Simulation summary

Q: What does DFT-PBEsol give for Hg6S5Te (space group P3m1)?
A: The mass density is 7.664 g cm⁻³, the mean NN distance is 2.571 Å, the cell parameter a is 4.232 Å, the unit-cell edge length c is 20.84 Å and the mean distance d_avg of the 4 nearest atoms from the Hg site is 2.600 Å.

Task: estimate the DFT-PBEsol result for rutile-type tungsten dioxide ((001) in-plane biaxial strain of -0.8%).
Answer: cell parameter a 4.925 Å, unit-cell edge length c 2.694 Å, mass density 10.97 g cm⁻³, mean NN distance 1.957 Å, shortest O–neighbor distance in the first coordination shell 1.957 Å and longest O–neighbour distance in the first coordination sphere 2.035 Å
Experimentally, unstrained WO2 (monoclinic, P21/c) has a density of 10.8 g/cm³ (298 K).

Task: estimate the DFT-r2SCAN result for Nb2CAs MAX phase (space group P63/mmc) (-0.75% biaxial strain in the (0001) plane).
Answer: computed band gap 0.00 eV
In experiments on unstrained Nb2CAs (MAX phase, P63/mmc), the band gap is 0 eV (a metal, no gap).

Task: estimate the rSCAN result for an isolated sheet of GeCrTe3 (strained +0.8% along both in-plane axes).
Answer: electron affinity 4.60 eV

Task: estimate the DFT-PBEsol result for MgO (space group Fm-3m) (+1.6% biaxial strain in the (001) plane).
Answer: lowest optical phonon frequency at Γ (imaginary shown as negative) 343.0 cm^-1, ⟨ε_∞⟩ 3.194, static refractive index n(0) averaged over directions 1.787 and birefringence Δn (n_e − n_o) -0.017
Experimentally, unstrained MgO (Fm-3m) has a refractive index of 1.7 (infrared material). Experimentally, unstrained MgO (rocksalt, Fm-3m) has an electronic permittivity of 2.95 (single crystal, 295 K, infrared reflectance).

Task: estimate the DFT-PBEsol result for MgGaAlO4 (space group Imma, No. 74) (-0.8% axial strain in the [100] direction).
Answer: longest Al–neighbour distance in the first coordination sphere 1.932 Å and average transverse strain 0.223 %

Q: What does AM05 give for CuO (cupric oxide) (space group P42/mmc, No. 131)?
A: The lowest optical phonon frequency at Γ (imaginary shown as negative) is 165.2 cm^-1.

Q: What does PET-OMat-S (machine-learned potential) give for Pd3Zn3SnGe (space group Pm, No. 6) ((001) in-plane biaxial strain of +1.2%)?
A: The E(ε) − E(0) is 1.037 meV atom⁻¹ and the average in-plane normal stress (+ tensile, − compressive) is 0.845 GPa.

Q: What does DFT-PBEsol give for Ba3ZrTi2O9 (space group P4mm) (+3% uniaxial strain along [100])?
A: The E(ε) − E(0) is 8.204 meV atom⁻¹ and the axial stress under uniaxial loading (tensile positive) is 6.664 GPa.

Task: estimate the RPBE result for fluorite-type CoSi2 (space group Fm-3m) (at 6 GPa).
Answer: density of states within about 0.2 eV of the Fermi energy 0.348 states/eV per atom and average electron speed at the Fermi level 7.387 10⁵ m/s

Task: estimate the DFT (LDA) result for MoSeTe (space group P63mc).
Answer: ΔE_f -0.49 eV atom⁻¹

Q: What does SevenNet-0 (machine-learned potential) give for BaIn2SiGe (space group I4mm, No. 107)?
A: The shear modulus (VRH average) is 6.53 GPa, the VRH-averaged elastic modulus E is 18.55 GPa, the C11 is 47.55 GPa, the C12 is 30.17 GPa, the C13 is 33.08 GPa and the C33 is 65.44 GPa.

Q: What does PET-OMAD-S+D3(BJ) (machine-learned potential) give for K2LuAgI6 (space group Fm-3m, No. 225)?
A: The ΔE_f is -1.30 eV atom⁻¹.

Task: estimate the DFT-PBE result for Li2MnCl4 (space group Fmmm, No. 69) ((001) in-plane biaxial strain of -1.5%).
Answer: largest atomic spin magnetic moment 4.371 μB, E(ε) − E(0) 1.881 meV atom⁻¹ and average in-plane normal stress (+ tensile, − compressive) -0.942 GPa

Task: estimate the rev-vdW-DF2 result for Sn4Si4C5Ge3 (space group P3m1, No. 156) ((10-10) in-plane biaxial strain of +1.5%).
Answer: V/N 17.8 Å³ per atom

Task: estimate the PBEsol+D3(BJ) result for SnSSe (space group C2/m, No. 12).
Answer: hole effective mass (harmonic mean over directions) 0.730 m_e

Q: What does TPSS give for rhombohedral bismuth ferrite?
A: The computed band gap is 1.13 eV.

Task: estimate the optB88-vdW result for B1 niobium carbide.
Answer: density of states within about 0.2 eV of the Fermi energy 0.381 states/eV per atom, average electron speed at the Fermi level 7.855 10⁵ m/s, shear modulus (VRH average) 197.1 GPa, VRH-averaged elastic modulus E 483.7 GPa, C11 645.1 GPa and C12 120.3 GPa
As measured, it has a shear modulus of 167 GPa (average shear modulus), a Young's modulus of 580 GPa, a C11 of 620 GPa (rock salt, single crystal) and a C12 of 200 GPa (rock salt, single crystal).

Task: estimate the GFN1-xTB (tight binding) result for SnSi6C7 (space group R3m) (+6.75% shear strain between [0001] and [1-100]).
Answer: E(ε) − E(0) 16.69 meV atom⁻¹ and shear stress component 6.908 GPa

Q: What does PET-OMat-S (machine-learned potential) give for B3PAsSb (space group Cm, No. 8)?
A: The shear modulus (VRH average) is 106.8 GPa, the VRH-averaged elastic modulus E is 248.4 GPa, the Hill-averaged Poisson ratio is 0.162, the empirically predicted hardness H_V is 16.13 GPa, the longitudinal sound speed in the polycrystalline material is 7.303 km/s and the v_t (polycrystal) is 4.636 km/s.

Task: estimate the SevenNet-0 (machine-learned potential) result for Rh2NiCu2Al5 (space group C2/m, No. 12).
Answer: ΔE_f -0.63 eV atom⁻¹

Task: estimate the TPSS result for MgGeN2 (magnesium germanium nitride) (space group P3m1, No. 156) (under uniaxial strain of +3% in the [0001] direction, other dimensions fixed).
Answer: E(ε) − E(0) 5.186 meV atom⁻¹ and axial stress under uniaxial loading (tensile positive) 7.909 GPa

Q: What does SevenNet-0 (machine-learned potential) give for Sr2RuSnO6 (space group I4/m) (+1.6% uniaxial strain along [001])?
A: The E(ε) − E(0) is 1.711 meV atom⁻¹ and the axial stress under uniaxial loading (tensile positive) is 2.537 GPa.

Q: What does PET-OMAD-S (machine-learned potential) give for CoNiSi4 (space group C2/m, No. 12) ((010) in-plane biaxial strain of -4.5%)?
A: The E(ε) − E(0) is 56.91 meV atom⁻¹ and the average in-plane normal stress (+ tensile, − compressive) is -17.57 GPa.

Task: estimate the PBE+U result for Mn2Cu3ZnF12 (space group Cmmm, No. 65).
Answer: cell parameter a 6.899 Å, cell length b 6.914 Å and unit-cell edge length c 9.543 Å

Task: estimate the DFT-PBEsol result for an isolated sheet of WMoS4 (strained -0.75% along both in-plane axes).
Answer: electron affinity 4.00 eV

Task: estimate the rigid-ion Morse (force field) result for MgCo3O4 (space group Amm2, No. 38) (remark: not the ground state).
Answer: shear modulus (VRH average) 20.46 GPa and VRH-averaged elastic modulus E 57.68 GPa

Q: What does PET-OMat-S (machine-learned potential) give for AlMoN2 (space group P-3m1, No. 164)?
A: The ΔE_f is -0.77 eV atom⁻¹.

Task: estimate the DFT-PBEsol result for Mg2SnSiAs4 (space group C2, No. 5).
Answer: average electron effective mass 0.08 m_e

Q: What does DFT-r2SCAN give for TiAl3-type Pd3In (space group I4/mmm, No. 139) (initial space group I4/mmm, form 2)?
A: The C13 is 149.5 GPa, the C33 is 189.5 GPa, the C44 is 79.23 GPa, the energy relative to the I4/mmm (form 1) phase is 5.730 meV atom⁻¹, the Hill-averaged Poisson ratio is 0.364 and the longitudinal sound speed in the polycrystalline material is 4.463 km/s.

Q: What does DFT (LDA) give for SnCSi (space group Cm)?
A: The V/N is 16.1 Å³ per atom.

Q: What does DFT-r2SCAN give for CaCo2Si4O12 (space group C2) (remark: doubtful: differences from other cells or methods may come from unequal k-meshes, smearings or other settings)?
A: The largest atomic spin magnetic moment is 3.031 μB.